Simulation summary

We ran DFT-HSE06 on ScAgNiGa [P3̄m1] and found that its N(E) within ~0.2 eV of EF is 0.346 states/eV per atom. When V₃RhPt₄ [Amm2] (at 4 GPa) is calculated with DFT-r2SCAN, the N(E) within ~0.2 eV of EF is 0.971 states/eV per atom. When B2 ReAl is calculated with DFT-r2SCAN, the N(E) within ~0.2 eV of EF is 1.000 states/eV per atom and the avg. Fermi velocity vF is 5.857 10⁵ m/s. When Pt3Cu2 [R-3m] is calculated with DFT-r2SCAN, the N(E) within ~0.2 eV of EF is 0.826 states/eV per atom, the arithmetic mean of the Voigt and Reuss shear moduli is 70.82 GPa, the VRH-averaged elastic modulus E is 192.4 GPa, the stiffness matrix element C11 is 389.3 GPa, the stiffness matrix element C12 is 169.4 GPa and the stiffness matrix element C13 is 151.9 GPa. In experiments on unstrained Mn3Si (Fm-3m), the ordered moment is 0.19 μB (single crystal, for Mn, single-crystal neutron diffraction). When Mn₃Si [Fm3̄m] (+1% uniaxial strain along [111]) is calculated with v2-sregTM, the N(E) within ~0.2 eV of EF is 0.551 states/eV per atom, the avg. Fermi velocity vF is 2.448 10⁵ m/s, the spin polarization near the Fermi level is -62.61 % and the max. atomic spin moment ms is 1.467 μB. When CoIr₂In₃ [P3̄m1] (on the lattice of CoNi2In3) is calculated with MS1, the N(E) within ~0.2 eV of EF is 0.352 states/eV per atom, the spin polarization near the Fermi level is 35.81 % and the max. atomic spin moment ms is 1.466 μB. We ran vdW-DF3-opt1 on CaAg2GeS4 [I-42m] and found that its N(E) within ~0.2 eV of EF is 0.015 states/eV per atom. When Mg₃Pd₄Al₂ [P3̄m1] (on the lattice of Mg3Pd4Hg2) is calculated with DFT-PBEsol (remark: doubtful), the N(E) within ~0.2 eV of EF is 0.380 states/eV per atom. We ran LAK on MnRh₂In [P4/mmm] (-2% biaxial strain in the (001) plane) and found that its N(E) within ~0.2 eV of EF is 0.277 states/eV per atom, its avg. Fermi velocity vF is 6.156 10⁵ m/s, its spin polarization near the Fermi level is 25.38 % and its max. atomic spin moment ms is 3.953 μB. When ScCr2Ge2 [I4/mmm] (-1% biaxial strain in the (001) plane) is calculated with DFT-PBEsol, the N(E) within ~0.2 eV of EF is 0.514 states/eV per atom, the max. atomic spin moment ms is 1.808 μB, the strain energy is 1.925 meV per atom and the ⟨σ∥⟩ (tension positive) is -1.873 GPa. We ran HLE17 on CrCo8 [I4/mmm] and found that its N(E) within ~0.2 eV of EF is 0.725 states/eV per atom, its spin polarization near the Fermi level is -34.39 % and its max. atomic spin moment ms is 3.256 μB. We ran DFT-r2SCAN on Au3Cu [I4/mmm] and found that its N(E) within ~0.2 eV of EF is 0.269 states/eV per atom and its avg. Fermi velocity vF is 11.95 10⁵ m/s. We ran r2SCAN+rVV10 on Ti2BiSb3 [Fmm2] (+1% biaxial strain in the (001) plane, other dimensions held) and found that its N(E) within ~0.2 eV of EF is 0.314 states/eV per atom. We ran r2SCAN+rVV10 on LaZrP2 [R-3m] and found that its N(E) within ~0.2 eV of EF is 0.389 states/eV per atom and its avg. Fermi velocity vF is 6.144 10⁵ m/s. We ran DFT-PBEsol on Mn₄Fe₂PbGa [P4̄m2] (remark: not the ground state; doubtful: the cells may be in different spin or electronic states, so their differences needn't come from the stated change) and found that its N(E) within ~0.2 eV of EF is 1.168 states/eV per atom, its spin polarization near the Fermi level is 0.06 % and its max. atomic spin moment ms is 2.234 μB. We ran r2SCAN+rVV10 on CoPd₃Sn₄ [P3̄m1] and found that its N(E) within ~0.2 eV of EF is 0.474 states/eV per atom.